{"formula": "Rh₂O₃ (rhodium(III) oxide)", "sg": "R-3c, rhombohedral", "xc": "r2SCAN+D3(BJ)", "volume per atom [Å³/atom]": 10}
{"formula": "MgCaF₄", "sg": "Cmmm, orthorhombic", "xc": "DFT (PBE)", "volume per atom [Å³/atom]": 14}
{"formula": "C40 tantalum disilicide", "xc": "SevenNet-l3i5 (machine-learned potential)", "volume per atom [Å³/atom]": 15, "lab value": "volume 14.47 Å³/atom (diffraction)"}
{"formula": "ordered PbZr₀.₅Ti₀.₅O₃", "sg": "Amm2, orthorhombic", "xc": "SevenNet-0 (machine-learned potential)", "volume per atom [Å³/atom]": 14}
{"formula": "C49 titanium disilicide", "xc": "DFT (PBEsol)", "volume per atom [Å³/atom]": 14, "lab value": "TiSi2 (Fddd): volume 14.14 Å³/atom (diffraction)"}
{"formula": "LiNbO₃ (lithium niobate)", "sg": "P4mm, tetragonal", "xc": "SevenNet-0 (machine-learned potential)", "volume per atom [Å³/atom]": 13, "lab value": "LiNbO3 (R3c): volume 10.55 Å³/atom (diffraction)"}
{"formula": "ordered Sn₀.₃₇₅Si₀.₆₂₅", "sg": "Amm2, orthorhombic", "xc": "DFT-LDA", "volume per atom [Å³/atom]": 24}
{"formula": "ordered Zr₀.₅Ti₀.₅O₂", "sg": "Pmn2₁, orthorhombic", "xc": "rigid-ion Morse (force field)", "volume per atom [Å³/atom]": 19}
{"formula": "ordered In₀.₅Ga₀.₅Te", "sg": "I222, orthorhombic", "xc": "DFT (PBE)", "volume per atom [Å³/atom]": 31}
{"formula": "CsRbH4P2O8", "sg": "Pm", "xc": "AM05", "volume per atom [Å³/atom]": 14}
{"formula": "CrAgTe₂", "sg": "R3m, rhombohedral", "xc": "DFT (PBE)", "volume per atom [Å³/atom]": 26}
{"formula": "CoAgCu", "sg": "I4mm", "xc": "DFT-LDA", "volume per atom [Å³/atom]": 12}
{"formula": "ordered Sc₀.₇₅In₀.₂₅N", "sg": "P4/mmm, tetragonal", "xc": "DFT (PBEsol)", "volume per atom [Å³/atom]": 12}
{"formula": "TlK₃Cl₄", "sg": "Pm-3m, cubic", "xc": "DFT (PBEsol)", "volume per atom [Å³/atom]": 30}
{"formula": "AlZnSc₂", "sg": "Fm-3m, cubic", "xc": "PET-OMat-S (machine-learned potential)", "volume per atom [Å³/atom]": 19}
{"formula": "AlIn2GaN4", "sg": "Cm", "xc": "DFT (PBE)", "volume per atom [Å³/atom]": 13}
{"formula": "ordered ScIn₀.₅Ga₀.₅O₃", "sg": "P-3m1, trigonal", "xc": "DFT (PBEsol)", "volume per atom [Å³/atom]": 12}
{"formula": "AlLa₆As", "sg": "P4/mmm, tetragonal", "xc": "PET-OMat-S (machine-learned potential)", "volume per atom [Å³/atom]": 30}
{"formula": "SnTiSr₂O₆", "sg": "P4/mmm, tetragonal", "xc": "DFT (PBE)", "volume per atom [Å³/atom]": 13}
{"formula": "NiVSi", "sg": "F-43m, cubic", "xc": "DFT (PBEsol)", "volume per atom [Å³/atom]": 13}
{"formula": "ordered W₀.₅Mo₀.₅N", "sg": "P6₃/mmc, hexagonal", "xc": "DFT (PBE)", "volume per atom [Å³/atom]": 10}
{"formula": "GeAsSe", "sg": "Pnna", "xc": "PBE+D3(BJ)", "volume per atom [Å³/atom]": 25, "lab value": "volume 24.94 Å³/atom (diffraction)"}
{"formula": "Pb₃Cd₂MgO₆", "sg": "Imm2, orthorhombic", "xc": "rVV10", "volume per atom [Å³/atom]": 18}
{"formula": "rhombohedral phosphorus", "xc": "rev-vdW-DF2", "volume per atom [Å³/atom]": 16, "lab value": "P (Cmce): volume 19.03 Å³/atom (293 K, diffraction)"}
{"formula": "PtNiHf₂Ge₂", "sg": "P-4m2, tetragonal", "xc": "DFT (r2SCAN)", "volume per atom [Å³/atom]": 18}
{"formula": "ordered CsBr₀.₅I₀.₅", "sg": "P4/mmm, tetragonal", "xc": "revPBE", "volume per atom [Å³/atom]": 52}
{"formula": "beta-Ni₄Mo", "xc": "DFT-LDA", "volume per atom [Å³/atom]": 11, "lab value": "volume 11.66 Å³/atom (diffraction)"}
{"formula": "Sn₃TiS₄Te₄", "sg": "C2/m, monoclinic", "xc": "PET-OMAD-S (machine-learned potential)", "volume per atom [Å³/atom]": 27}
{"formula": "SnBaO₂", "sg": "P2₁/c, monoclinic", "xc": "DFT (PBEsol)", "volume per atom [Å³/atom]": 19}
{"formula": "ordered HgS₀.₅Te₀.₅", "sg": "R3m, rhombohedral", "xc": "DFT (r2SCAN)", "volume per atom [Å³/atom]": 31}
{"formula": "SnSb (tin antimonide)", "sg": "Immm, orthorhombic", "xc": "DFT (PBE)", "volume per atom [Å³/atom]": 30, "lab value": "SnSb (Fm-3m): volume 28.79 Å³/atom (diffraction)"}
{"formula": "FeB-type lanthanum monosilicide", "xc": "DFT (PBEsol)", "volume per atom [Å³/atom]": 25, "lab value": "volume 25.16 Å³/atom (diffraction)"}